Computed values

Q: What does TM give for ZnRhH6 in R-3?
A: The density of states within about 0.2 eV of the Fermi level is 0.115 states/eV per atom.

Task: estimate the MACE-MPA-0 (machine-learned potential) result for GaIn4N5 in I4/m (uniaxial [100] strain of -0.8%).
Answer: energy relative to the unstrained cell 0.521 meV/atom and uniaxial stress, positive in tension -1.709 GPa

Task: estimate the r2SCAN+D3(BJ) result for Sb4SeO7 in P-1 (remark: doubtful: it includes the strain energy of another functional's geometry).
Answer: energy of formation -1.26 eV/atom

Task: estimate the DFT-HSE06 result for tetragonal zircon bismuth orthovanadate in I4_1/amd.
Answer: calculated band gap 3.86 eV

Q: What does DFT-PBEsol give for In3Cu3Pd4Ni2 in P3m1 (under an applied pressure of 3 GPa) (remark: doubtful: the average over energy may be far from the value at the Fermi level itself, and can even change the other way)?
A: The density of states within about 0.4 eV of the Fermi level is 0.539 states/eV per atom.

Q: What does HLE17 give for AlRbAsH in P6_3mc?
A: The calculated band gap is 2.59 eV.

Experimentally, Al2SiO5 (P-1) has a = 7.126, b = 7.852, c = 5.572 Å (single crystal, single-crystal X-ray diffraction, on the paper's own axes) and a density of 3.63 g/cm³ (kyanite, mineral specific gravity).
Task: estimate the DFT-HSE06 result for kyanite (Al2SiO5).
Answer: lattice constant a 5.572 Å, lattice constant b 7.126 Å, lattice constant c 7.851 Å, density 3.667 g/cm³, mean distance to the nearest neighbour 1.715 Å and shortest distance from Al to its first shell of neighbours 1.817 Å

Task: estimate the vdW-DF-cx result for GaAlCu3NiHf2 in P3m1 ((0001)-plane biaxial strain: +2.25%, cell clamped out of plane).
Answer: density of states within about 0.4 eV of the Fermi level 0.445 states/eV per atom

Task: estimate the DFT-PBEsol result for HfIrIn5 in P4/mmm.
Answer: lowest optical phonon at the zone centre (negative if imaginary) 61.69 cm⁻¹

Q: What does DFT-PBEsol give for NiAs-type aluminium phosphide in P6_3/mmc (biaxially strained by -0.75% in the (11-20) plane)?
A: The density of states within about 0.2 eV of the Fermi level is 0.169 states/eV per atom, the mean Fermi velocity is 5.930 10⁵ m/s, the energy relative to the unstrained cell is 1.222 meV/atom and the mean in-plane stress, positive in tension is -1.519 GPa.

Task: estimate the DFT-r2SCAN result for Zr4Te5S in C2/m (biaxially strained by -1.5% in the (010) plane).
Answer: volume 26.2 Å³/atom

Task: estimate the MS-PBEl result for Al4Y6CdMg in P4/mmm.
Answer: density of states within about 0.4 eV of the Fermi level 0.502 states/eV per atom